Computed values

- BaZrAg2Sb4 (P4mm): PET-OMAD-S (machine-learned potential) (remark: without LO-TO splitting) highest phonon wavenumber at q = 0 (without LO–TO splitting) 162 cm^-1
- argutite (GeO2): PET-OMat-S+D3(BJ) (machine-learned potential) average volume per atom 9.6 Å^3/atom; vs observed: volume 9.26 Å³/atom (diffraction)
- InScZnO4 (R3m), -1% biaxial strain in the (0001) plane: DFT-LDA out-of-plane strain normal to (0001) 0.856 %
- tetragonal HfO2: BLYP (remark: doubtful: it includes the strain energy of another functional's geometry) E_form -3.71 eV/atom; vs observed: HfO2 (phase not stated): formation enthalpy -271 kcal/mol (298 K)
- GaAlO3 (R3c): HSE06@PBE theoretical minimum direct band gap 5.757 eV; vs observed: GaAlO3 (alloy, R-3c): band gap 6.45 eV (film, XPS energy-loss onset)
- TaVO4 (Pmn2_1): DFT-LDA total magnetic moment per atom 0.31 μB per atom
- ordered InP0.5As0.5 (P-4m2): DFT-LDA bulk modulus B 65 GPa
- Th2BiN2 (I4/mmm): r²SCAN frequency of the lowest Γ-point optical mode (negative values denote imaginary frequencies) 51.58 cm^-1
- cubic PbF2: GGA-PBE average volume per atom 17.9 Å^3/atom; vs observed: volume 17.38 Å³/atom (diffraction)
- Fe2CoNi (P4/mmm), -1.5% biaxial strain in the (001) plane: DFT-LDA electronic density of states near the Fermi level (within about 0.2 eV) 1.317 states/eV per atom, Fermi-surface average of v_F 2.190 10⁵ m/s, spin polarisation of the electronic states near the Fermi level -75.62 %, maximum local spin moment 2.668 μB
- Bi2Sb2P3I3 (Cm): DFT-LDA electronic density of states near the Fermi level (within about 0.2 eV) 0.310 states/eV per atom
- FeSi-type RuSi (P2_13), +2% biaxial strain in the (001) plane: PET-MAD-S 1.6 (machine-learned potential) (remark: without LO-TO splitting) highest phonon wavenumber at q = 0 (without LO–TO splitting) 400 cm^-1
- LaKO2 (P63/mmc): GGA-PBEsol density ρ 4.014 g/cm³, ⟨d_NN⟩ 2.441 Å, lattice parameter along the a axis 3.745 Å, c-axis lattice parameter 14.30 Å, mean distance d_avg of the 6 nearest atoms from the La site 2.439 Å; vs observed: LaKO2 (α-NaFeO2 type, R-3m): density 4.68 g/cm³ (powder, directly measured, not X-ray density)
- Sr2TiRuO6 (P4/mmm), +3% biaxial strain in the (001) plane, other dimensions held: GGA-PBE electronic density of states near the Fermi level (within about 0.2 eV) 0.371 states/eV per atom, strain energy per atom 24.65 meV atom⁻¹, mean in-plane stress (negative in compression) 10.23 GPa
- CaP6 (Pm-3m): MS2 electronic density of states near the Fermi level (within about 0.2 eV) 0.424 states/eV per atom
- ordered HfGe0.5Si0.5O4 (I-4m2), on the lattice of Hf2SnSiO8: GGA-PBEsol ⟨d_NN⟩ 1.792 Å, mean distance d_avg of the 4 nearest atoms from the Ge site 1.775 Å
- ReMoO6 (P4/mmm), +1.6% biaxial strain in the (001) plane: GGA-PBEsol average volume per atom 13.9 Å^3/atom
- Ta2NbN3 (Pmm2), +3% uniaxial strain along [010], other dimensions held: GGA-PBEsol ⟨d_NN⟩ 2.088 Å, smallest first-neighbour distance of tantalum 2.032 Å, maximum first-shell bond length around tantalum 2.182 Å
- ordered W0.5Mo0.5Se0.75S0.25Te, nanosheet, +0.5% biaxial strain in its plane: GGA-PBE CBM effective mass 0.53 m_e
- rock-salt KBr (Fm-3m): SCAN average volume per atom 35.4 Å^3/atom; vs observed: volume 35.94 Å³/atom (diffraction)
- ordered Sn0.5Ge0.5O2 (Pmn2_1), +0.5% uniaxial strain along [100]: revPBE+D3 CBM effective mass 0.17 m_e
- ordered Hg0.25Zn0.75S (Pm): HSE06@PBE theoretical minimum direct band gap 2.170 eV
- CuO, nanosheet: r2SCAN+D3(BJ) workfunction 5.24 eV
- PtSSe, sheet: PBE+rVV10L valence band maximum below the vacuum level 5.91 eV
- RuV3O8 (Cmmm), -1.5% uniaxial strain along [001]: GGA-PBE (remark: doubtful) lattice parameter along the a axis 6.554 Å, unit cell dimension b 6.605 Å, c-axis lattice parameter 5.559 Å, density ρ 5.271 g/cm³, ⟨d_NN⟩ 1.918 Å, smallest first-neighbour distance of oxygen 1.905 Å
- YF3 (Pm-3m), started as R32: r²SCAN theoretical band gap E_g 8.03 eV
- antifluorite Li2S (Fm-3m), +1.2% biaxial strain in the (110) plane: r²SCAN strain energy per atom 1.155 meV atom⁻¹, mean in-plane stress (negative in compression) 1.134 GPa
- orthorhombic NiGe, at 9 GPa: PBEsol+SOC theoretical band gap E_g 0.00 eV
- ordered In0.5Ga1.5O3 (Cm): r²SCAN (remark: doubtful) hole effective mass (harmonic mean over directions) 3.721 m_e
- Fe2AlO4 spinel (Fd-3m), +1.5% biaxial strain in the (111) plane: GGA-PBEsol average volume per atom 10.2 Å^3/atom
- Al2PAs (P-4m2): DFT-LDA bulk modulus B 80 GPa
- c-BAs, +3.38% shear strain between [110] and [001]: GGA-PBEsol CBM effective mass 0.30 m_e